Simulation summary

rhombohedral MgGeSSe [R3m, No. 160] was studied in revPBE (remark: doubtful), where its mean electron mass equals 0.29 m_e.
Within optB88-vdW, tetragonal In$_{5}$Bi$_{3}$ [I4/mcm, No. 140] is found to have a computed band gap of 0.0 eV. Experimentally, it has a band gap of 0 eV (a metal, no gap).
Within r2SCAN, paraelectric lithium metatantalate (under biaxial strain of +3% in the (0001) plane) is found to have a lattice constant a of 5.343 Å, a lattice constant c of 13.42 Å, a density of 7.085 g/cm³, a mean distance to the nearest neighbour of 2.012 Å, a shortest distance from Ta to its first shell of neighbours of 1.996 Å and a longest distance from Ta to its first shell of neighbours of 1.996 Å. As measured, unstrained LiTaO3 (3m, R3c) has a density of 7.45 g/cm³ (single crystal). As measured, unstrained LiTaO3 (trigonal, R-3c) has a = 5.22, c = 13.763 Å.
orthorhombic W$_{2}$MoO$_{9}$ [Cmmm, No. 65] (sheared by +0.75% between the [001] and [010] axes) was studied in PBEsol, where its mean distance to the nearest neighbour equals 1.901 Å, its shortest distance from O to its first shell of neighbours equals 1.897 Å and its longest distance from O to its first shell of neighbours equals 1.908 Å.
trigonal Au$_{2}$BiGaO$_{4}$ [P$\bar{3}$m1, No. 164] was studied in LDA, where its volume equals 14 Å³/atom.
Within GW (G₀W₀@PBE), YAlO3 [R-3c] (-3.6% uniaxial strain along [0001]) is found to have a computed smallest direct gap of 6.873 eV.
Within LDA, hexagonal titanium(IV) oxide (TiO$_{2}$) [P6$_{4}$22, No. 181] (biaxially strained by -3% in the (0001) plane, cell otherwise fixed) is found to have a hole mass (harmonic mean over directions) of 1.875 m_e, an energy relative to the unstrained cell of 17.24 meV/atom and a mean in-plane stress, positive in tension of -4.935 GPa. In experiments on unstrained TiO2 (anatase, I41/amd), the hole mass is 0.8 m_e.
Within GFN1-xTB (tight binding), GeSi3 [Pmn21] (+3% biaxial strain in the (010) plane, other dimensions held) is found to have an energy relative to the unstrained cell of 21.82 meV/atom and a mean in-plane stress, positive in tension of 4.659 GPa.
Within PBE, tetragonal ordered MgSe$_{0.5}$S$_{0.5}$ [P4/mmm, No. 123] is found to have an energy of formation of -1.3 eV/atom.
beta-bismuth(III) fluoride (under biaxial strain of -1% in the (001) plane) was studied in PET-OMAD-S+D3(BJ) (machine-learned potential), where its energy relative to the unstrained cell equals 1.058 meV/atom and its mean in-plane stress, positive in tension equals -1.220 GPa.
Within PBE+U, trigonal SrMgCoF$_{6}$ [P$\bar{3}$1c, No. 163] is found to have a net moment of 0.3 μB/atom.
Within PBE, tetragonal Ba$_{2}$TiRuO$_{6}$ [P4/mmm, No. 123] (remark: without LO-TO splitting) is found to have a top optical phonon of 602 cm-1.
Within PBEsol, monoclinic NbWSi$_{4}$ [P2$_{1}$/m, No. 11] (under biaxial strain of +2.4% in the (001) plane) is found to have a computed band gap of 0.0 eV.
Ba2AlNbO6 [P4/mmm] was studied in PBE, where its lowest optical phonon at the zone centre (negative if imaginary) equals -91.34 cm⁻¹.
TaNbCN [Pmm2] (-2% uniaxial strain along [010]) was studied in PET-OMat-S (machine-learned potential), where its energy relative to the unstrained cell equals 10.23 meV/atom and its uniaxial stress, positive in tension equals -14.71 GPa.
Within PBE+rVV10L, HfZrN2 [Pmmn] is found to have a density of states within about 0.4 eV of the Fermi level of 0.252 states/eV per atom.